At the GFN1-xTB (tight binding) level, Nb3ReS4Se4 [P3m1] (under 4 GPa pressure) shows a DOS within ~0.4 eV of E_F of 0.950 states/eV per atom.
According to PBEsol, NiTi2 intermetallic [Fm-3m] has a DOS within ~0.2 eV of E_F of 1.764 states/eV per atom and a mean carrier speed at the Fermi energy of 1.940 10⁵ m/s.
At the rVV10 level, Sn2Ge2SSe3 [Pm] (+3% biaxial strain in the (001) plane, other dimensions held) shows a hole conductivity effective mass (directional harmonic mean) of 0.798 m₀, a strain-induced change in total energy of 11.30 meV atom⁻¹ and an avg. in-plane stress (+ = tension) of 2.114 GPa.
At the PBE level, yttrium monoaluminate [Pm-3m] (in the unit cell of LaAlO3) shows a minimum optical phonon frequency ω_min at the Γ point (imaginary modes negative) of -148.4 cm⁻¹.
According to PBE, HgZnSTe [R3m] (remark: doubtful: the pseudopotential, basis or grid may have caused an error; without LO-TO splitting) has an ω_max(Γ) of 298 cm⁻¹.
At the MACE-MPA-0 (machine-learned potential) level, HfSnSi2O8 [I-4m2] (uniaxially strained by -1.5% along [001]) shows a cell volume per atom of 10.9 A^3/atom.
At the LDA level, platinum diphosphide [P-3m1] shows a DOS within ~0.2 eV of E_F of 0.354 states/eV per atom.
According to HSE06, scheelite SrWO4 [I41/a] (at 8 GPa) has a computed energy gap of 5.84 eV.
According to LDA, hexagonal FeTe [P63/mmc] has a net magnetization of 0.98 μ_B/atom.
At the vdW-DF-C09 level, cubic PbZrO3 [Pm-3m] shows a computed min. direct gap of 2.369 eV.
At the PBEsol level, MoRe6Co [P-6m2] (+2% biaxial strain in the (11-20) plane) (remark: doubtful: the average over energy may be far from the value at the Fermi level itself, and can even change the other way) shows a DOS within ~0.2 eV of E_F of 0.890 states/eV per atom.
At the PET-OMAD-S+D3(BJ) (machine-learned potential) level, CaCdF4 [P4/mmm] (+0.8% biaxial strain in the (100) plane) (remark: without LO-TO splitting) shows an ω_max(Γ) of 387 cm⁻¹.
At the PET-OMat-S (machine-learned potential) level, the tin lead germanide SnPbGe2 [Pmm2] shows a formation enthalpy of 0.27 eV atom⁻¹.
At the PBE+D3(BJ) level, InVS2Se2 [P3m1] shows a net magnetization of 0.14 μ_B/atom.
At the SevenNet-0 (machine-learned potential) level, TiZrCrN3 [I4mm] shows an elastic constant C44 of 63.11 GPa, a Voigt-Reuss-Hill Poisson ratio ν_VRH of 0.351, a longitudinal sound speed in the polycrystalline material of 7.821 km/s, a polycrystalline shear wave velocity of 3.743 km/s and a θ_D^el of 573.4 K.
According to PBE, the zirconium vanadium nitride Zr3VN [Cmcm] (in the unit cell of Zr3AlN) has a net magnetization of 0.47 μ_B/atom.
At the rev-vdW-DF2 level, an atomically thin sheet of In2PCl2I (remark: doubtful: the gap is so narrow that the bands may be crossed or inverted) shows a computed energy gap of 0.13 eV.
According to HSE06@PBE, HgZn3S2Se2 [Cm] (uniaxially strained by -1.5% along [100]) has a computed min. direct gap of 1.455 eV.
According to PBEsol+D3(BJ), 2H-zinc monosulfide (uniaxially strained by -3.6% along [11-20]) has an average electron effective mass of 0.18 m₀. When unstrained ZnS (P63mc) is measured, the electron mass is 0.28 m_e (experimental value quoted from Madelung's 1992 compilation).
At the rev-vdW-DF2 level, AlBSb2 [Pmma] (under 6 GPa pressure) shows a ρ of 5.827 g/cm³, a mean nearest-neighbour (NN) spacing of 2.345 angstrom, a shortest Sb nearest-neighbour distance of 2.245 angstrom, a longest center-to-vertex distance in the Sb coordination polyhedron of 2.341 angstrom and a volume strain ε_V of -22.36 %.
At the PET-OMat-S (machine-learned potential) level, mercury(II) sulfide [P6_3mc] (initially P63mc, polymorph 1) shows a formation enthalpy of -0.12 eV atom⁻¹. In the lab, HgS (cinnabar, P3121) shows a formation enthalpy of -13.9 kcal/mol (298 K).
According to PBE, the calcium zinc arsenide Ca3Zn4As4 [Immm] (under 5 GPa pressure) has a computed energy gap of 0.00 eV.
According to LDA, In4Te2SeS [P3m1] (P3m1 site ordering, fraction of unlike pairs = 12%) has a cell volume per atom of 30.5 A^3/atom.
According to PBEsol, Pb4Se3Te [R-3m] (remark: doubtful) has an average electron effective mass of 0.11 m₀.
According to PBE, CaPb3 [Pm-3m] has a cell volume per atom of 30.5 A^3/atom. When CaPb3 (Pm-3m) is measured, the volume is 29.25 Å³/atom (diffraction).
According to PBEsol, the tantalum niobium nitride Ta3Nb5N8 [P3m1] ((0001) plane strained biaxially by -0.8%) has a computed energy gap of 0.00 eV.
At the PBE level, the indium gold sulfide InAuS3 [C2/c] ((100) plane strained biaxially by -1.2%) shows an average electron effective mass of 0.59 m₀.
According to SevenNet-0 (machine-learned potential), Cu5AuSn2 intermetallic [Amm2] has a formation enthalpy of -0.01 eV atom⁻¹.
At the PBEsol level, the indium aluminum arsenide In7AlAs8 [Pmm2] ((001) plane strained biaxially by +1.5%) shows a cell volume per atom of 27.9 A^3/atom.
At the PBE level, the indium gallium sulfide InGaS3 [R3c] shows an elastic constant C44 of 9.29 GPa.
According to PBE, rutile-type ZrO2 [P42/mnm] (+3.6% biaxial strain in the (001) plane, other dimensions held) has a computed min. direct gap of 3.304 eV. As measured, unstrained ZrO2 (monoclinic, P21/c) has a smallest direct gap of 5.3 eV (electron energy loss spectroscopy).
According to PBEsol, VTiCN [P4/mmm] (-1% uniaxial strain along [001]) has a cell volume per atom of 9.0 A^3/atom.